Simulation summary

- Sr3Fe2ScO8 in P4/mmm: r2SCAN meta-GGA volume 13.1 Å³ per atom
- triclinic SbI3Br2Cl6 in P-1, #2: optB86b-vdW formation energy -0.48 eV per atom
- CrV3CN3 in P-6m2, no spin: GGA-PBE shear modulus 249 GPa, Young's modulus 596 GPa
- cubic NpNi in Fd-3m, #227: r2SCAN meta-GGA volume 15.0 Å³ per atom
- orthorhombic ZrNiGa in Pnma, #62, spin-paired calculation: GGA-PBE volume 16.0 Å³ per atom
- YAlTe3 in I-4m2: HSE06 hybrid DFT calculated least direct gap 0.33 eV
- K2Ba2Cu3F12 in C2/m: GGA-PBE formation energy -2.54 eV per atom
- PaCoAs2 in P4/nmm: r2SCAN meta-GGA volume 18.1 Å³ per atom
- orthorhombic MnCoAlB2 in Cmcm, #63: r2SCAN meta-GGA (remark: the magnetic order is undecided) largest atomic moment 1.85 μB, magnetisation 0.71 T, size of the spin polarisation at Fermi level 25 %, lead of parallel spins over the best other order -0.3 meV per magnetic atom
- orthorhombic Sb2O3 in Pnn2, #34: GGA-PBE volume 17.9 Å³ per atom [observed: Sb2O3 (Fd-3m): volume 17.34 Å³/atom (diffraction)]
- tetragonal Ba4Fe3ZrO12 in P4/mmm, #123: r2SCAN meta-GGA largest atomic moment 3.33 μB, magnetisation 0.54 T, size of the spin polarisation at Fermi level 99 %, lead of parallel spins over the best other order 20 meV per magnetic atom
- tetragonal Ag2SrSiS4 in I-42m, #121: r2SCAN+rVV10 volume 21.5 Å³ per atom
- orthorhombic LiBeP in Pnma, #62: LAK net magnetic moment 0.00 μB per atom
- rhombohedral NdHfN2 in R-3m, #166: GGA-PBE volume 14.0 Å³ per atom
- KNbSe2 in P63/mmc: HSE06 hybrid DFT calculated least direct gap 1.43 eV
- SnH4 in C2/c: r2SCAN meta-GGA net magnetic moment 0.00 μB per atom
- orthorhombic AsOBr3 in Pnma, #62: r2SCAN+rVV10 formation energy -0.49 eV per atom
- orthorhombic LaPt2Si in Cmcm, #63, compare: mixture: RPBE volume in RPBE 20.68 Å³ per atom, formation energy in RPBE -1.140 eV per atom
- tetragonal BaUSb2N in P4/nmm, #129: r2SCAN meta-GGA (remark: the magnetic order is undecided) largest atomic moment 1.42 μB, magnetisation 0.11 T, size of the spin polarisation at Fermi level 63 %, lead of parallel spins over the best other order 0.0 meV per magnetic atom
- tetragonal MnGeO4 in I4_1md, #109: r2SCAN+U+rVV10 density 5.74 g/cm³, energy above competing phases 1 meV/atom
- Zr2Pt3Zn in P4/mmm: r2SCAN meta-GGA density 13.35 g/cm³, energy above competing phases 136 meV/atom, cohesive energy 5.90 eV/atom, states at Fermi level 0.52 per eV per atom
- orthorhombic UMoB4 in Cmmm, #65: r2SCAN meta-GGA size of the spin polarisation at Fermi level 0.0 %
- orthorhombic LiCaN in Pnma, #62: r2SCAN+rVV10 net magnetic moment 0.00 μB per atom
- TiMo3N3 in Pm-3m: r2SCAN meta-GGA volume 10.8 Å³ per atom
- cubic SICl3 in I-43m, #217: r2SCAN+D4 formation energy -0.14 eV per atom
- Rb2LiYBr6 elpasolite in Fm-3m: r2SCAN meta-GGA formation energy -2.04 eV per atom
- FeNiP in Pnma, double counting: fixed, kelvin: 600: PBEsol+DMFT at 600 K with a fixed double counting magnetic ions' share of the states at the poorer edge of the gap by DMFT, taken as 0 if there is no gap or a wide band sets it 0.0 %
- cubic RbBa2IO6 in Fm-3m, #225: r2SCAN meta-GGA volume 17.1 Å³ per atom
- rhombohedral Re3PdSi4 in R3, #146: r2SCAN meta-GGA bulk modulus 229 GPa
- tetragonal Cr2PdPt in P4/mmm, #123: GGA-PBE volume 14.2 Å³ per atom
- hexagonal Ag3PS4 in P6_3mc, #186: r2SCAN+D4 density 4.72 g/cm³
- monoclinic KFeCr2O8 in C2/m, #12: r2SCAN meta-GGA largest atomic moment 3.83 μB, magnetisation 0.00 T, lead of parallel spins over the best other order -18 meV per magnetic atom